At the PBEsol level, ordered Sn0.25Si0.75O2 in C2/m shows a volume of 8.8 Å³/atom.
According to PBEsol, collapsed tetragonal LaFe2As2 in I4/mmm has a density of states within about 0.2 eV of the Fermi level of 0.727 states/eV per atom, a shear modulus (Hill average) of 63.27 GPa, a Young's modulus (Hill average) of 160.4 GPa, an elastic constant C11 of 246.1 GPa, an elastic constant C12 of 87.54 GPa and an elastic constant C13 of 96.23 GPa.
At the LDA level, a sheet of S2Se2SnTi shows a work function of 6.08 eV.
According to SevenNet-0 (machine-learned potential), magnesium monoxide (+2.4% biaxial strain in the (001) plane, other dimensions held) has an energy relative to the unstrained cell of 10.06 meV/atom and a mean in-plane stress, positive in tension of 6.740 GPa.
According to HSE06, Al2InO6Sc in I-42m has a calculated band gap of 3.18 eV.
At the PBE level, B2C6Rb in Amm2 shows a volume of 14.9 Å³/atom.
At the HSE06 level, Cd4SSe3 in Cm (+3% uniaxial strain along [010]) shows a calculated band gap of 1.67 eV.
At the PW91 level, lithium metaniobate in R3m shows a volume of 12.7 Å³/atom. Experimentally, LiNbO3 (R3c) has a volume of 10.62 Å³/atom (293 K, diffraction).
At the r2SCAN level, C15 CaPd2 in Fd-3m shows a lattice constant a of 7.680 Å, a density of 7.417 g/cm³, a mean distance to the nearest neighbour of 2.872 Å, a shortest distance from Pd to its first shell of neighbours of 2.715 Å and a longest distance from Pd to its first shell of neighbours of 2.715 Å. In experiments on CaPd2 (Fd-3m), a = 7.665 Å (C15 Cu2Mg type).
At the PBE level, IrPtSi2 in P21/m (+0.75% biaxial strain in the (001) plane) shows a volume of 15.1 Å³/atom.
At the PBEsol level, tungsten triselenide in P2_1/c shows a density of 6.108 g/cm³, a mean distance to the nearest neighbour of 2.347 Å, a lattice constant a of 7.295 Å, a lattice constant b of 8.697 Å, a lattice constant c of 8.710 Å and a β of the conventional cell of 124.1 °.
According to PBE, CuH3K in I4/mcm (+3% biaxial strain in the (001) plane) (remark: doubtful) has a lowest optical phonon at the zone centre (negative if imaginary) of -77.70 cm⁻¹.
At the PET-OMAD-S+D3(BJ) (machine-learned potential) level, N8Si3Zr3 in P-6 shows a bulk modulus of 72 GPa.
At the PBE+D3(BJ) level, kochkarite (PbBi4Te7) in P-3m1 (+0.75% biaxial strain in the (0001) plane) shows a strain normal to the (0001) plane of -0.813 %.
According to r2SCANh, CuH2KTe2 in Pm has a calculated band gap of 1.83 eV.
At the r2SCAN level, HfP2S6 in Fdd2 shows a volume of 27.4 Å³/atom.
At the PBEsol level, LiPtCd2 in Fm-3m (on the lattice of LiPtIn2) (remark: without LO-TO splitting) shows a highest zone-center phonon of 309 cm-1.
According to PBE, As7Cr12Ho2 in Pm has a volume of 15.2 Å³/atom.
According to HSE06@PBE, ordered InTe0.25Se0.5S0.25 in P3m1 has a calculated band gap of 0.59 eV.
At the HSE06@PBE level, zinc tin trioxide in R-3 (on the lattice of ZnGeO3) shows a calculated band gap of 4.22 eV. As measured, unstrained ZnSnO3 (R-3) has an optical gap of 3.7 eV (at an unstated temperature, by optical absorption).
According to PBEsol, ordered W0.375Mo0.625N in C2/m has a lowest optical phonon at the zone centre (negative if imaginary) of 82.64 cm⁻¹.
At the PBEsol level, LiTi2S4 in Fd-3m (remark: doubtful) shows a density of states within about 0.4 eV of the Fermi level of 0.483 states/eV per atom.
According to LDA, skippenite (Bi2Se2Te) in R-3m (+1.6% uniaxial strain along [11-20]) has a volume of 29.2 Å³/atom. When unstrained Bi2Se2Te (R-3m) is measured, the volume is 29.43 Å³/atom (diffraction).
According to r2SCAN, cristobalite-type boron orthophosphate (-1.5% uniaxial strain along [110], other dimensions held) (remark: doubtful) has a hole mass (harmonic mean over directions) of 3.630 m_e.